DFT results

## tetragonal CaAl2Te4 (#97)
DFT (r2SCAN) results
elastic constant C33: 83.08 GPa
elastic constant C44: 19.58 GPa
Poisson's ratio (Hill average): 0.308

## tetragonal Ba2Ni3PtP8 (#115)
DFT (r2SCAN) results
volume: 18.1 Å³ per atom

## triclinic C4H12Sb10S8 (#2), at p = 2 GPa
rVV10 results
hole mass (harmonic mean over directions): 3.011 m_e

## monoclinic C34H16 (#14), -1.5% isotropic strain within the (001) plane
r²SCAN+D3(BJ) results
volume: 8.9 Å³ per atom
measured: unstrained C34H16 (P21/c): volume 9.23 Å³/atom (100 K, diffraction)

## hexagonal Co2Au2InSb (#187)
DFT (PBEsol) results
volume: 15.9 Å³ per atom

## Ba2LuRuO6 (Fm-3m)
hybrid DFT (HSE06) results
largest spin moment on one atom: 2.141 μB
measured: ordered moment 2.43 μB (powder, for Ru, 5 K, elastic neutron scattering)

## Ca2Co2CuO5 (Amm2), +2% biaxial strain in the (001) plane
DFT (LDA) results
remark: doubtful: the result may owe much to the strain of another method's geometry
net moment: 0.42 μB per atom

## tetragonal Fe2ZrSn2 (#139)
PET-OMat-S (machine-learned potential) results
lowest optical phonon at the zone centre (negative if imaginary): 77.60 cm⁻¹